Computed values

## rhombohedral BiFeO3 (R3c), -3% uniaxial strain along [1-100]
DFT (PBEsol) results
c-axis lattice parameter: 13.73 angstrom
density: 8.629 g/cm3
average nearest-neighbor distance: 1.999 angstrom
minimum first-shell coordination distance d_min of Bi: 2.282 angstrom
d_max from Bi to its first coordination shell: 2.487 angstrom
avg. transverse strain εT: 1.287 %
measured: unstrained BiFeO3 (rhombohedral R3c): density = 8.33 g/cm³ (powder, X-ray density, XRD Rietveld); unstrained BiFeO3 (rhombohedrally distorted perovskite, R3c): a = 5.578, c = 13.868 Å (hexagonal setting)

## NiO (R-3m), -2.4% biaxial strain in the (11-20) plane
DFT (PBEsol) results
c-axis lattice parameter: 6.920 angstrom
density: 7.251 g/cm3
average nearest-neighbor distance: 2.011 angstrom
minimum first-shell coordination distance d_min of Ni: 2.011 angstrom
d_max from Ni to its first coordination shell: 2.064 angstrom
out-of-plane strain normal to (11-20): 2.702 %
measured: unstrained NiO (low-temperature rhombohedral, R-3m): a = 2.954, c = 7.236 Å; unstrained NiO (trigonal, R-3m): density = 6.79 g/cm³ (296 K, X-ray density)

## hexagonal LiBr (P63/mmc), -1% biaxial strain in the (10-10) plane
DFT (PBE) results
c-axis lattice parameter: 6.390 angstrom
density: 3.511 g/cm3
average nearest-neighbor distance: 2.730 angstrom
minimum first-shell coordination distance d_min of Li: 2.730 angstrom
d_max from Li to its first coordination shell: 2.757 angstrom
out-of-plane strain normal to (10-10): 0.615 %
measured: unstrained LiBr (NaCl type, Fm-3m): density = 3.463 g/cm³

## tetragonal ordered HfGe0.5Si0.5O4 (I-4), +2% biaxial strain in the (100) plane
DFT (PBE) results
c-axis lattice parameter: 10.77 angstrom
density: 7.741 g/cm3
average nearest-neighbor distance: 1.803 angstrom
minimum first-shell coordination distance d_min of O: 1.677 angstrom
d_max from O to its first coordination shell: 1.797 angstrom
out-of-plane strain normal to (100): -1.607 %

## tetragonal HfTeF2 (P4/mmm)
DFT (PBEsol) results
c-axis lattice parameter: 5.472 angstrom
density: 6.199 g/cm3
average nearest-neighbor distance: 2.223 angstrom
minimum first-shell coordination distance d_min of Hf: 2.052 angstrom
d_max from Hf to its first coordination shell: 2.052 angstrom

## tetragonal Fe4CoNi3 (P4mm), -1.2% biaxial strain in the (100) plane
DFT (PBEsol) results
c-axis lattice parameter: 14.33 angstrom
density: 8.982 g/cm3
average nearest-neighbor distance: 2.407 angstrom
minimum first-shell coordination distance d_min of Fe: 2.407 angstrom
d_max from Fe to its first coordination shell: 2.558 angstrom
out-of-plane strain normal to (100): 0.825 %

## rhombohedral Y2Sc2InN5 (R3m), -3% biaxial strain in the (11-20) plane
DFT (PBE) results
c-axis lattice parameter: 39.26 angstrom
density: 5.987 g/cm3
average nearest-neighbor distance: 2.271 angstrom
minimum first-shell coordination distance d_min of Sc: 2.217 angstrom
d_max from Sc to its first coordination shell: 2.335 angstrom
out-of-plane strain normal to (11-20): 1.840 %

## tetragonal Rb2PtCl4 (P4/mmm), +3% uniaxial strain along [110]
DFT (PBEsol) results
c-axis lattice parameter: 4.361 angstrom
density: 3.714 g/cm3
average nearest-neighbor distance: 2.599 angstrom
minimum first-shell coordination distance d_min of Cl: 2.306 angstrom
d_max from Cl to its first coordination shell: 2.306 angstrom

## tetragonal Ti5Co11 (P4mm), +1.6% biaxial strain in the (100) plane
DFT (PBEsol) results
c-axis lattice parameter: 14.23 angstrom
density: 7.914 g/cm3
average nearest-neighbor distance: 2.445 angstrom
minimum first-shell coordination distance d_min of Ti: 2.373 angstrom
d_max from Ti to its first coordination shell: 2.863 angstrom
out-of-plane strain normal to (100): -1.963 %

## tetragonal CuAlGeSe4 (I-4), +2% biaxial strain in the (100) plane
DFT (PBEsol) results
c-axis lattice parameter: 10.86 angstrom
density: 4.906 g/cm3
average nearest-neighbor distance: 2.410 angstrom
minimum first-shell coordination distance d_min of Ge: 2.404 angstrom
d_max from Ge to its first coordination shell: 2.410 angstrom
out-of-plane strain normal to (100): -1.999 %
measured: unstrained CuAlGeSe4 (I-4): a = 5.565, c = 10.682 Å (295 K, powder X-ray diffraction); unstrained CuAlGeSe4 (tetragonal): density = 4.76 g/cm³ (X-ray density)

## trigonal Mg2SiO4 (P-3m1), +3% biaxial strain in the (10-10) plane
DFT (PBEsol) results
c-axis lattice parameter: 4.934 angstrom
density: 3.065 g/cm3
average nearest-neighbor distance: 1.785 angstrom
minimum first-shell coordination distance d_min of Mg: 2.087 angstrom
d_max from Mg to its first coordination shell: 2.296 angstrom
out-of-plane strain normal to (10-10): -2.083 %
measured: unstrained Mg2SiO4 (phase not stated): density = 3.21 g/cm³ (orthorhombic)

## orthorhombic ordered PbHf0.5Ti0.5O3 (Amm2)
DFT (PBE) results
remark: doubtful
c-axis lattice parameter: 5.983 angstrom
Hf-site bond length averaged over the 6 nearest neighbours: 2.093 angstrom